First-principles data

Cd2Sn2Sb3As [C2] was studied in GW (G₀W₀@HSE06), where its computed electronic band gap equals 0.2 eV.
Within PBEsol, spinel MnFe2O4 is found to have a computed electronic band gap of 0.0 eV. Measurements on MnFe2O4 (Fd-3m) find an optical gap of 1.5 eV (nanostructure, 6 nm, diffuse reflectance).
orthorhombic LaScO3 [Pnma] was studied in GW (G₀W₀@r²SCAN), where its computed electronic band gap equals 6.4 eV. Experiment gives it a band gap of 6.0 eV (onset of optical conductivity).
orthorhombic Ba1 Cu2 Te2 [Pnma] was studied in GW (G₀W₀@r²SCAN), where its computed electronic band gap equals 1.4 eV.
Within G₀W₀@r²SCAN, skutterudite CoSb3 (geometry: r2SCAN) is found to have a computed electronic band gap of 0.6 eV. In the lab, it shows a band gap of 0.23 eV (skutterudite).
tetragonal I1 N1 Pu1 [P4/nmm] was studied in r²SCAN+rVV10, where its computed electronic band gap equals 0.1 eV.
Within G₀W₀@PBE, tetragonal Al1 Cu1 Te2 [I-42d] (r2SCAN+rVV10 optimized structure) is found to have a computed electronic band gap of 2.3 eV. Experimentally, it has a band gap of 2.06 eV.
Within G₀W₀@PBE, tetragonal Cu1 La1 O1 S1 [P4/nmm] (geometry: r2SCAN) is found to have a computed electronic band gap of 3.0 eV. Experimentally, it has an optical gap of 3.14 eV (tetragonal, direct).
Na3MnH6 [Fm-3m] was studied in HSE06, where its computed electronic band gap equals 2.5 eV.
orthorhombic O21 Se6 Sr4 V2 [Fdd2] (geometry: r2SCAN) was studied in G₀W₀@PBE, where its computed electronic band gap equals 5.1 eV. In experiments on it, the band gap is 2.66 eV (powder, UV-vis diffuse reflectance).
Within HSE06, CuIn2S4 [I-4] is found to have a computed electronic band gap of 0.4 eV.
Within HSE06, rhombohedral K4 Pu3 Te8 Zr1 [R-3m] is found to have a computed electronic band gap of 0.4 eV.
Within G₀W₀@PBE, Ruddlesden–Popper Sr3Ti2O7 [I4/mmm] (geometry: r2SCAN) is found to have a computed electronic band gap of 3.7 eV. When it is measured, the optical gap is 3.22 eV (taken as an indirect gap, at an unstated temperature, by photocurrent spectroscopy).
YMn2O6 [P-31m] was studied in HSE06, where its computed electronic band gap equals 0.5 eV.
Within r²SCAN+U+rVV10, triclinic Cl6 Li1 Mo1 [P1] is found to have a computed electronic band gap of 0.7 eV.
tetragonal Ce1 F4 Na1 [I4_1/amd] was studied in HSE06, where its computed electronic band gap equals 4.6 eV.